HSE06@PBE gives the (11-20) surface of Sn2GeSeTe2 (P3m1) (4.3 Å film) a calculated band gap of 1.33 eV.
r2SCAN gives a (001) slab of GeSnO4 (P2_1/c, monoclinic) (7.7 Å thin film) a calculated band gap of 1.71 eV.
HSE03 gives a (100) slab of GeSc2Te4 (I-4m2, tetragonal) (8.9 Å thin film) a calculated band gap of 0.99 eV.
r2SCAN+D4 predicts that Zn3Cd2MgO6 (P31m, trigonal) has a calculated band gap of 1.14 eV.
PBEsol0 gives PbGeP2 (P3m1, trigonal) a calculated band gap of 1.35 eV.
LDA predicts that a (100) slab of ZnMg5O6 (C2/m, monoclinic) (12.8 Å thin film) has a calculated band gap of 2.98 eV.
HSEsol gives the (100) surface of In2AlAs3 (I-4m2) (6.3 Å film) a calculated band gap of 0.90 eV.
HSE06@PBE predicts that Sb2Se2Te (Cm) (remark: doubtful: the step to a band edge, which was taken from another method's bands, may not hold here) has a calculated band gap of 0.26 eV.
PBEsol gives marcasite-type ruthenium diphosphide (Pnnm, orthorhombic) a calculated band gap of 0.46 eV. As measured, it has an optical gap of 0.8 eV (single crystal, 298 K, contains 0.85 wt% Sn from flux, optical absorption edge).
PBEsol predicts that a (110) slab of rock-salt magnesia (10.4 Å thin film) has a calculated band gap of 2.11 eV. Experiment gives bulk MgO (rocksalt, Fm-3m) a band gap of 7.77 eV (300 K).
HSE06@PBE predicts that a (100) slab of stishovite (silicon dioxide) (4.2 Å thin film) has a calculated band gap of 6.49 eV. In experiments on bulk SiO2 (P42/mnm), the optical gap is 8.75 eV (single crystal, 290 K, optical absorption threshold).
HSE06@PBE predicts that a (11-20) slab of LuRbSe2 (R-3m, rhombohedral) (6.2 Å thin film) has a calculated band gap of 2.45 eV.
PBEsol gives ZrTiO4 (zirconium titanate) (I-4m2, tetragonal) a calculated band gap of 2.19 eV. When ZrTiO4 (alloy, Pbcn) is measured, the band gap is 3.65 eV (diffuse reflectance at room temperature).
HSEsol predicts that the (11-20) surface of CaTlScN2 (R3m) (6.8 Å film) has a calculated band gap of 2.07 eV.
PBE gives a (11-20) slab of Y2O2Se (yttrium oxyselenide) (P-3m1, trigonal) (5.8 Å thin film) a calculated band gap of 1.75 eV.
PBE predicts that the (11-20) surface of Ga3P2Sb (P3m1) (6.0 Å film) has a calculated band gap of 0.23 eV. Experiment gives Ga3P2Sb (alloy, F-43m) a band gap of 1.7 eV (film, spectroscopic ellipsometry).
GLLB-SC gives a sheet of Sn2S3Se (Cm) (1 layer) a calculated band gap of 2.00 eV.
PBEsol gives the (11-20) surface of InGaPSb (R3m) (8.6 Å film) a calculated band gap of 0.88 eV.
HSE06 gives a (110) slab of zinc-blende boron phosphide (F-43m, cubic) (9.6 Å thin film) a calculated band gap of 1.31 eV. When bulk BP (F-43m) is measured, the band gap is 2.1 eV.
HSE06@PBE gives a 2D form of MoW2S4Se2 (Cm, monoclinic) (2 layers thick) a calculated band gap of 1.79 eV.
HSE06 predicts that Cd3TeSe2 (Cmc2_1, orthorhombic) has a calculated band gap of 1.12 eV.
PBEsol gives a (11-20) slab of InBP2 (P3m1, trigonal) (5.5 Å thin film) a calculated band gap of 0.00 eV.
HSE06 predicts that a (11-20) slab of ZnHgTe2 (R3m, rhombohedral) (8.8 Å thin film) has a calculated band gap of 1.90 eV.
RPBE predicts that the (100) surface of rutile GeO2 (P42/mnm) (6.7 Å film) has a calculated band gap of 2.06 eV. In experiments on bulk GeO2 (rutile, P42/mnm), the band gap is 4.68 eV (10 K, optical absorption).
PBEsol gives Mo2CSi (Pmn2_1, orthorhombic) a calculated band gap of 0.00 eV.
PBE predicts that the (001) surface of MoCrSiGe (P21) (14.5 Å film) has a calculated band gap of 0.00 eV.
HSE06 gives Ag4RbCsI6 (Amm2, orthorhombic) a calculated band gap of 3.33 eV.
optB88-vdW gives a (11-20) slab of PbSiGe2 (P3m1, trigonal) (4.1 Å thin film) a calculated band gap of 0.00 eV.
HSE06 gives Mg6As2BiSb (Fmm2, orthorhombic) a calculated band gap of 0.66 eV.
HSE06 predicts that Sn3SeTe2 (P-3m1, trigonal) has a calculated band gap of 0.00 eV.
r2SCAN predicts that a 2D form of β-zirconium nitride chloride (2 layers thick) has a calculated band gap of 2.12 eV. As measured, bulk ZrNCl (R-3m) has a band gap of 2.5 eV.
HSE06 predicts that ScNaNCl (R3m, rhombohedral) has a calculated band gap of 4.72 eV.